{"compound": "TaAlB", "space_group": "Cmcm", "method": "DFT-r2SCAN", "magnetic moment [μB/atom]": 0.00}
{"compound": "trigonal Ba2NiOsO6", "space_group": "P-3m1", "method": "DFT-r2SCAN", "remark": "the magnetic order is undecided", "magnetic moment [μB/atom]": 0.27, "measured": "saturation moment per atom 0.071 μB (powder, 5 K, SQUID isothermal magnetization)"}
{"compound": "cubic Ni20Zn3B6", "space_group": "Fm-3m", "method": "DFT-r2SCAN", "magnetic moment [μB/atom]": 0.00}
{"compound": "Ti2FeSi2", "space_group": "C2/m", "method": "DFT-r2SCAN", "magnetic moment [μB/atom]": 0.00}
{"compound": "rhombohedral InCrF6", "space_group": "R-3", "method": "r2SCAN+U", "remark": "the magnetic order is undecided", "magnetic moment [μB/atom]": 0.38}
{"compound": "cubic Li2CdSn", "space_group": "Fm-3m", "method": "DFT-r2SCAN", "magnetic moment [μB/atom]": 0.00}
{"compound": "K2TeO3", "space_group": "P-3", "method": "r2SCANh", "magnetic moment [μB/atom]": 0.00}
{"compound": "orthorhombic MgTi4N5", "space_group": "Immm", "method": "DFT-r2SCAN", "magnetic moment [μB/atom]": 0.00}
{"compound": "rhombohedral ZnInPS", "space_group": "R3m", "method": "DFT-r2SCAN", "magnetic moment [μB/atom]": 0.00}
{"compound": "orthorhombic Ag2HgSI2", "space_group": "Cmc2_1", "method": "rev-vdW-DF2", "magnetic moment [μB/atom]": 0.00}
{"compound": "trigonal GeSe2", "space_group": "P-3m1", "method": "r2SCAN+rVV10", "magnetic moment [μB/atom]": 0.00}
{"compound": "orthorhombic K2GeAs2", "space_group": "Ibam", "method": "DFT-r2SCAN", "magnetic moment [μB/atom]": 0.00}
{"compound": "tetragonal Mn2GaGe", "space_group": "I4mm", "method": "DFT-r2SCAN", "magnetic moment [μB/atom]": 0.01}
{"compound": "ZrTe4", "space_group": "I41/amd", "method": "DFT-r2SCAN", "magnetic moment [μB/atom]": 0.00}
{"compound": "chalcopyrite CaGeN2", "method": "r2SCANh", "magnetic moment [μB/atom]": 0.00}
{"compound": "tetragonal CaTiPd6", "space_group": "P4/mmm", "method": "DFT-r2SCAN", "magnetic moment [μB/atom]": 0.00}
{"compound": "NbReSi", "space_group": "P-62m", "method": "DFT-r2SCAN", "magnetic moment [μB/atom]": 0.00}
{"compound": "Sc3CoRu2", "space_group": "Cmmm", "method": "DFT-r2SCAN", "magnetic moment [μB/atom]": 0.00}
{"compound": "stannite Cu2ZnGeS4", "space_group": "I-42m", "method": "r2SCAN+rVV10", "magnetic moment [μB/atom]": 0.00}
{"compound": "La3Te", "space_group": "Pnma", "method": "DFT-r2SCAN", "magnetic moment [μB/atom]": 0.00}
{"compound": "monoclinic Hf2O(AsO4)2", "space_group": "C2/m", "method": "DFT-r2SCAN", "magnetic moment [μB/atom]": 0.00}
{"compound": "tetragonal Y2Au2In", "space_group": "P4/mbm", "method": "DFT-r2SCAN", "magnetic moment [μB/atom]": 0.00}
{"compound": "La5S7", "space_group": "C2/m", "method": "DFT-r2SCAN", "magnetic moment [μB/atom]": 0.00}
{"compound": "SrPt6P2", "space_group": "Pa-3", "method": "DFT-r2SCAN", "magnetic moment [μB/atom]": 0.00}
{"compound": "tetragonal Ca7Sb3N2", "space_group": "I4/mmm", "method": "DFT-PBEsol", "magnetic moment [μB/atom]": 0.00}
{"compound": "tetragonal Ag2CuSbSe4", "space_group": "I-42m", "method": "DFT-r2SCAN", "magnetic moment [μB/atom]": 0.00}
{"compound": "Sr9Bi3N2", "space_group": "P4/mmm", "method": "r2SCAN+rVV10", "magnetic moment [μB/atom]": 0.00}
{"compound": "hexagonal Nb3AlB8", "space_group": "P6/mmm", "method": "DFT-r2SCAN", "magnetic moment [μB/atom]": 0.00}
{"compound": "tetragonal LiAlSe2", "space_group": "I-42d", "method": "r2SCAN+rVV10", "magnetic moment [μB/atom]": 0.00}
{"compound": "tetragonal ScAsTe", "space_group": "P4/nmm", "method": "r2SCAN+rVV10", "magnetic moment [μB/atom]": 0.00}
{"compound": "orthorhombic BaCo(PO4)F", "space_group": "P2_12_12_1", "method": "r2SCAN+U+rVV10", "magnetic moment [μB/atom]": 0.00}
{"compound": "α-quartz BeF2", "space_group": "P3121", "method": "r2SCAN0", "magnetic moment [μB/atom]": 0.00}